{"compound": "monoclinic HfNbV2S8", "space_group": "P2/m", "method": "PBEsol", "remark": "doubtful: the cells may be in different spin or electronic states, so their differences needn't come from the stated change", "DOS within ~0.4 eV of EF [states/eV per atom]": 0.615}
{"compound": "trigonal RbAu3Se2", "space_group": "P-3m1", "system": "+1.2% (0001) biaxial strain", "method": "PBEsol", "εs": 11.1}
{"compound": "elpasolite Cs2KInF6", "space_group": "Fm-3m", "method": "mBJ", "remark": "doubtful: the k-points may have missed a band edge, or a crossing of bands", "calculated energy band gap [eV]": 8.29}
{"compound": "cubic WCo2Al", "space_group": "Fm-3m", "system": "ferromagnetic (001) planes stacked antiferromagnetically", "method": "SCAN", "magnetization M [Bohr magnetons per atom]": 0.00}
{"compound": "monoclinic ordered Ge0.1Si0.9", "space_group": "Cm", "system": "uniaxial strain ε = +2% along [010]", "method": "PBEsol", "strain energy [meV atom⁻¹]": 3.884, "uniaxial stress (tension positive) [GPa]": 3.027}
{"compound": "zinc-blende Si0.5Ge0.5", "system": "+1.6% (001) biaxial strain, out-of-plane dimension fixed", "method": "GLLB-SC", "calculated Eg^dir [eV]": 1.848}
{"compound": "rhombohedral ordered In1.5Ga0.5O3", "space_group": "R3", "system": "+1.6% (10-10) biaxial strain, out-of-plane dimension fixed", "method": "PBEsol", "remark": "doubtful", "directional harmonic mean hole mass ⟨1/mh*⟩⁻¹ [m_e]": 1.565}
{"compound": "orthorhombic Sb2RuFeO6", "space_group": "Pmm2", "method": "PBEsol", "remark": "doubtful", "average volume per atom [Å^3/atom]": 12.7}
{"compound": "trigonal Hf3Ta2S6Se4", "space_group": "P3m1", "system": "+2.4% (0001) biaxial strain", "method": "PBE+D3(BJ)", "DOS within ~0.4 eV of EF [states/eV per atom]": 0.312, "strain energy [meV atom⁻¹]": 11.98, "average in-plane normal stress (+ tensile, − compressive) [GPa]": 3.731}
{"compound": "cubic Na2InPb", "space_group": "F-43m", "method": "PBEsol+D3(BJ)", "formation energy [eV per atom]": -0.14}
{"compound": "Ti2NbMoN4", "space_group": "P3m1", "system": "-0.5% uniaxial strain along [1-100]", "method": "TPSS", "DOS within ~0.2 eV of EF [states/eV per atom]": 0.635}
{"compound": "orthorhombic Bi2WO6", "space_group": "Cmce", "system": "uniaxial strain ε = -1% along [001]", "method": "PBEsol", "remark": "doubtful", "directional harmonic mean hole mass ⟨1/mh*⟩⁻¹ [m_e]": 1.805}
{"compound": "orthorhombic ScTaAl2", "space_group": "Pmn21", "system": "-2% (001) biaxial strain", "method": "LAK", "DOS within ~0.2 eV of EF [states/eV per atom]": 0.582}
{"compound": "chalcopyrite ZnSiAs2", "system": "-1% (001) biaxial strain", "method": "PBE0@PBE", "calculated Eg^dir [eV]": 2.528, "expt.": "unstrained ZnSiAs2 (chalcopyrite, I-42d): smallest direct gap 2.13 eV (298 K)"}
{"compound": "CeNi2B2C", "space_group": "I4/mmm", "method": "PBEsol", "DOS within ~0.2 eV of EF [states/eV per atom]": 0.962}
{"compound": "rhombohedral BaTiO3", "space_group": "R3m", "system": "+2% (0001) biaxial strain, out-of-plane dimension fixed", "method": "PBEsol", "average nearest-neighbor distance [Å]": 2.051, "shortest Ba nearest-neighbour distance [Å]": 2.774, "largest Ba–ligand distance in the first coordination shell [Å]": 2.931}
{"compound": "magnesite (MgCO3)", "system": "+2% (0001) biaxial strain", "method": "PBE", "remark": "without LO-TO splitting", "maximum zone-center phonon frequency (no LO-TO splitting) [cm^-1]": 1397, "expt.": "unstrained MgCO3 (R-3c): highest zone-centre phonon 1446 cm⁻¹ (single crystal, Raman)"}
{"compound": "trigonal HfTiVN3", "space_group": "P3m1", "method": "r2SCAN", "DOS within ~0.2 eV of EF [states/eV per atom]": 0.452}
{"compound": "hexagonal HfV4C3", "space_group": "P63/mmc", "system": "uniaxial strain ε = +2% along [0001]", "method": "PET-MAD-S 1.6 (machine-learned potential)", "strain energy [meV atom⁻¹]": 4.277, "uniaxial stress (tension positive) [GPa]": 6.066}
{"compound": "orthorhombic TiSiS2", "space_group": "Pmm2", "method": "r2SCAN", "remark": "doubtful: it includes the strain energy of another functional's geometry", "formation energy [eV per atom]": -0.69}
{"compound": "tetragonal ordered Zr0.5Ti0.5N", "space_group": "P4/mmm", "system": "-1.6% (001) biaxial strain", "method": "PBEsol", "remark": "without LO-TO splitting", "maximum zone-center phonon frequency (no LO-TO splitting) [cm^-1]": 629}
{"compound": "tetragonal NaAgO", "space_group": "I4/mmm", "system": "input structure in space group I4/mmm", "method": "LDA", "average volume per atom [Å^3/atom]": 16.0, "expt.": "volume 17.43 Å³/atom (diffraction)"}
{"compound": "CdSn2CuO4", "space_group": "Pmm2", "system": "at 6 GPa", "method": "LDA", "DOS within ~0.2 eV of EF [states/eV per atom]": 0.437}
{"compound": "Ba2SrSn3O9", "space_group": "Cmmm", "method": "r2SCAN", "remark": "doubtful", "directional harmonic mean hole mass ⟨1/mh*⟩⁻¹ [m_e]": 1.041}